DFT results

ordered ZnS0.5Se0.5 [P3m1], -2.4% isotropic strain within the (0001) plane | HSE06@PBE | computed smallest direct gap 2.530 eV
TeMoO6 [P4mm] | GGA-PBEsol | computed smallest direct gap 1.353 eV
sinoite (Si2N2O), -1.2% isotropic strain within the (010) plane | PBE0@PBE | computed smallest direct gap 7.474 eV
rock salt BaO | GW (G0W0 from PBE) | computed smallest direct gap 3.229 eV; vs expt.: smallest direct gap = 3.98 eV (NaCl type, single crystal, 2 K, direct gap at X point)
TiSiO4 [P2], under uniaxial strain of -1.2% in the [010] direction | PBEsol+U | computed smallest direct gap 3.928 eV
ordered Sn0.5Si0.5O2 [Cmmm], +1.5% isotropic strain within the (001) plane | PBEsol+D3(BJ) | computed smallest direct gap 1.524 eV
KO3Cl [Pnma], +6.75% shear, axes [001] and [100] | DFT-LDA | computed smallest direct gap 5.251 eV; vs expt.: unstrained KO3Cl (P21/m): band gap = 8.0 eV (reflection and photoemission yield spectra)
ordered Ge0.5Si0.5O2 [P321] | HSE06@PBE | computed smallest direct gap 5.916 eV